compound, space group, case, method, computed direct band gap [eV], measured
Sn4Se5S3, #8, "sheet, 2L", r2SCAN+D3(BJ), 1.201, -
4H-stannic sulfide, -, "sheet, 3L", LDA (VWN), 1.498, bulk SnS2 (P-3m1): smallest direct gap = 2.88 eV (optical measurement)